Simulation summary

Q: What does DFT (r2SCAN) give for calcium at the lutetium position (Ca_Lu) in lutetium dititanate (Lu2Ti2O7) (C2/m) (1 out of 6) (remark: doubtful: the moment doesn't fit the electron count, so bands are partly filled on this k-mesh)?
A: The net spin moment of the cell is 0.883 μB and the largest spin moment on one atom is 0.076 μB.

Task: estimate the hybrid DFT (HSE06) result for the (110) facet of magnesium carbodiimide (MgCN2) (I-42d) (12.6-Å-thick slab).
Answer: shortest distance between two atoms 1.185 Å

Task: estimate the r2SCAN+D3(BJ) result for aluminum at the zinc position (Al_Zn) in BaZnIn3 (I4mm) (1 out of 5).
Answer: density of states within about 0.4 eV of the Fermi level 0.316 states/eV per atom

Q: What does hybrid DFT (HSE06) give for a neutral lutetium-on-iridium antisite (Lu_Ir) in pyrochlore iridate Lu2Ir2O7 (pure-element reservoirs, 44-atom supercell) (remark: doubtful: it includes the strain energy of another functional's geometry)?
A: The formation energy is -6.40 eV.

Task: estimate the DFT (PBEsol) result for tantalum at the niobium position (Ta_Nb) in 1T-niobium(IV) sulfide (1 out of 9).
Answer: density of states within about 0.4 eV of the Fermi level 0.499 states/eV per atom

Q: What does DFT (PBEsol) give for Gd substituting for Bi (6-fold site) in BiNbO4 (P-1) (1 in 4)?
A: The substitution energy is -5.86 eV.

Task: estimate the DFT (r2SCAN) result for the CuGe3As4(110) surface (Pmn21) (10.4-Å-thick slab).
Answer: mean distance to the nearest neighbour 2.403 Å, distance between the film's outermost nuclei 10.04 Å and shortest distance between two atoms 2.329 Å

Q: What does SG4 give for the YAuO(100) surface (P4/nmm) (7.6-Å-thick slab) (remark: doubtful: it includes the strain energy of another functional's geometry)?
A: The surface energy is 1.00 J/m².

Q: What does hybrid DFT (HSE06) give for BaCaLa (P4/nmm) (remark: doubtful: it includes the strain energy of another functional's geometry)?
A: The formation energy is 0.05 eV per atom.

Task: estimate the DFT (r2SCAN) result for a neutral arsenic monovacancy (V_As) in Ti6AuAs2 (P31m) (27-atom supercell).
Answer: mean outward shift of the defect site's first shell of neighbours -0.001 Å and largest shift of a host atom 0.249 Å

Task: estimate the hybrid DFT (HSE06) result for the SrSbS2I(010) surface (P21/m) (10.5-Å-thick slab).
Answer: computed band gap 2.59 eV

Task: estimate the r2SCAN+rVV10 result for ZrIrGa2 (Cmcm).
Answer: formation energy -0.78 eV per atom

Task: estimate the EAM (force field) result for NiAgAl3 (R3m).
Answer: elastic constant C44 30.87 GPa, Poisson's ratio (Hill average) 0.344, longitudinal speed of sound in a polycrystal 5.221 km/s, transverse speed of sound in a polycrystal 2.544 km/s and elastic Debye temperature 339.6 K

Q: What does DFT (PBEsol) give for the TaV5C4(100) surface (C2/m) (18.4-Å-thick slab)?
A: The surface energy is 2.63 J/m².

Task: estimate the DFT (LDA) result for the CsHgFCl2(010) surface (P21/m) (6.7-Å-thick slab) (remark: doubtful: the cells may differ in a second way, such as a distortion that only some of them made, so their differences needn't come from the stated change).
Answer: ionization potential 6.40 eV

Q: What does r2SCAN+rVV10+SOC give for Hf2Au2In (P42/mnm)?
A: The density of states within about 0.4 eV of the Fermi level is 0.498 states/eV per atom.

Task: estimate the DFT (PBEsol) result for MoIr2Al (P4/mmm).
Answer: elastic constant C13 208.4 GPa, elastic constant C33 411.7 GPa, elastic constant C44 200.1 GPa, Poisson's ratio (Hill average) 0.255, longitudinal speed of sound in a polycrystal 5.840 km/s and transverse speed of sound in a polycrystal 3.347 km/s

Task: estimate the DFT (r2SCAN) result for Ga substituting for As in CaNi2SiAs (I4mm) (1 in 5).
Answer: density of states within about 0.4 eV of the Fermi level 0.582 states/eV per atom

Q: What does r2SCANh give for arsenic at the nitrogen position (As_N) (site 4 of 4) in ZnAl4GeN6 (Cm) (1 out of 18)?
A: The computed widest gap near the Fermi level is 3.070 eV and the computed gap between filled and empty levels is 3.070 eV.

Task: estimate the PBEsol+DMFT result for Zr6MnIn2 (P-62m).
Answer: computed band gap 0.00 eV

Task: estimate the DFT (LDA) result for antimony at the palladium position (Sb_Pd) in TiPd2 (I4/mmm) (1 out of 18) (remark: doubtful: it includes the strain energy of another functional's geometry).
Answer: substitution energy -0.45 eV

Q: What does DFT (PBEsol) give for the Ru5Co2(11-20) surface (R-3m) (5.3-Å-thick slab)?
A: The computed band gap is 0.00 eV.

Q: What does vdW-DF give for a neutral Ta-on-Nb antisite in Ta3Nb2N5 (P-6m2) (40-atom cell, from the pure elements) (remark: doubtful: it includes the strain energy of another functional's geometry)?
A: The formation energy is -0.01 eV.

Task: estimate the DFT (PBEsol) result for gallium at the magnesium position (Ga_Mg) (10-fold site) in Mg4AuSn (R-3m) (1 out of 16) (remark: doubtful).
Answer: substitution energy 0.12 eV

Task: estimate the hybrid DFT (HSE06) result for In3Ga3P4Sb2 (Cm) (remark: doubtful: it includes the strain energy of another functional's geometry).
Answer: energy of mixing from Ga3P2Sb and In3P2Sb in the Cm structure 7.621 meV/atom

Task: estimate the hybrid DFT (HSE06) result for the (100) surface of MnCo5Zn2 (I4/mmm) (10.0 Å film).
Answer: density of states within about 0.2 eV of the Fermi level 0.223 states/eV per atom, spin polarisation near the Fermi level 11.09 % and largest spin moment on one atom 3.976 μB

In the lab, GaP0.40Sb0.60 (alloy, zinc blende, F-43m) shows a band gap of 1.04 eV (film, 300 K, spectroscopic ellipsometry).
Q: What does HSEsol give for the (100) surface of Ga5P2Sb3 (Imm2) (8.3 Å film)?
A: The computed smallest direct gap is 1.412 eV.

Task: estimate the MACE-MPA-0 (machine-learned potential) result for RuCu4Ni4 (I4/mmm).
Answer: elastic Debye temperature 402.9 K

Q: What does HISS give for the Nb5Mo4Fe(110) surface (P4/mmm) (9.0-Å-thick slab)?
A: The spin polarisation near the Fermi level is 0.54 % and the largest spin moment on one atom is 2.906 μB.

Q: What does rev-vdW-DF2 give for a neutral zinc monovacancy (V_Zn) (site 1 of 3) in Ba2AgZn4Ge3 (P-4m2) (40-atom supercell)?
A: The density of states within about 0.4 eV of the Fermi level is 0.383 states/eV per atom.

Q: What does rev-vdW-DF2 give for a two-dimensional (2D) nanosheet of ZrTiS2Se2 (P2/m) (1-layer)?
A: The work function is 5.75 eV.

Q: What does DFT (r2SCAN) give for a neutral potassium monovacancy (V_K) in KAg2SbSe4 (I-42m) (32-atom supercell)?
A: The mean outward shift of the defect site's first shell of neighbours is -0.129 Å and the largest shift of a host atom is 0.150 Å.